* ordered Mg0.75Zn0.25O (space group Pm-3m, no. 221): HSE06 HSE06 lattice thermal conductivity in the a direction at room temperature from the phonon BTE 22.13 W/(m K), κ_ph,b (300 K, HSE06 BTE) 22.13 W/(m K), κ_L along c at room temperature (HSE06, phonon BTE) 22.13 W/(m K), HSE06 BTE mean free path Λ_50 at 50% thermal conductivity accumulation at room temperature 141.6 nm, average lattice thermal conductivity without isotope scattering at room temperature from the Boltzmann transport equation using HSE06 22.90 W/(m K), τ_4ph⁻¹/τ_tot⁻¹ for heat-carrying phonons at room temperature (HSE06, Boltzmann equation) 8.3 %
* L10-ordered MnGa: r²SCAN crystal density 7.31 g cm⁻³, energy above the lowest-energy combination of other phases -52 meV/atom, E_coh 3.27 eV per atom, total DOS at the Fermi energy 0.33 per eV per atom
* Cd2Si2AsP3 (space group C2, no. 5): Boltzmann equation in r2SCAN off-diagonal fraction κ_OD/κ_L at room temperature (BTE, r2SCAN) 0.73 %, lattice thermal conductivity anisotropy ratio κ_max/κ_min at room temperature (BTE, r2SCAN) 1.08, minimum principal component of κ_ph(300 K) from the BTE at the r²SCAN level 9.74 W/(m K), mean phonon Γ/ω (r2SCAN, 300 K) 0.9 %, avg. lattice thermal conductivity (LTC) at room temperature with the r2SCAN meta-GGA 10.1 W/(m K)
* Cs2NaFeF6 (space group Fm-3m): r2SCAN+U mean atomic volume 16.6 Å³/atom [expt.: volume 16.68 Å³/atom (diffraction)]
* Cs3Mo2O7Br (space group P6_3/mmc, no. 194): r²SCAN formation energy -2.23 eV per atom
* Ag2MgSiTeS3 (space group Cm, no. 8): HSE06 calculated bandgap 1.89 eV
* zinc orthotitanate (space group Imma, no. 74): r²SCAN crystal density 5.34 g cm⁻³, energy above the lowest-energy combination of other phases 31 meV/atom, E_coh 5.05 eV per atom [expt.: Zn2TiO4 (spinel, Fd-3m): density 5.295 g/cm³ (X-ray density)]
* beta-lithium gallium oxide: strained cells' levels (r2SCAN, without spin-orbit coupling) DP constant for holes 2.0 eV
* 2H delafossite silver cobalt oxide: r2SCAN+U crystal density 7.57 g cm⁻³, energy above the lowest-energy combination of other phases -84 meV/atom
* In3AsTe6 (space group P-1): r²SCAN electronic dielectric permittivity ε_el (r2SCAN meta-GGA) 13.93
* YAlO3 (space group Pnma), temperature: 300: HSE06 lattice thermal conductivity along the most conductive direction at room temperature from the Boltzmann transport equation with HSE06 11.88 W/(m K), average lattice thermal conductivity without isotope scattering at room temperature from the Boltzmann transport equation using HSE06 10.98 W/(m K), τ_4ph⁻¹/τ_tot⁻¹ for heat-carrying phonons at room temperature (HSE06, Boltzmann equation) 3.6 %, HSE06 BTE mean free path Λ_50 at 50% thermal conductivity accumulation at room temperature 73.1 nm, HSE06 lattice thermal conductivity in the a direction at room temperature from the phonon BTE 9.56 W/(m K), κ_ph,b (300 K, HSE06 BTE) 11.88 W/(m K) [expt.: thermal conductivity 11 W/(m K) (orthorhombic)]
* Tl2SnTe3 (space group Pnma): r²SCAN magnetization M 0.00 μB/atom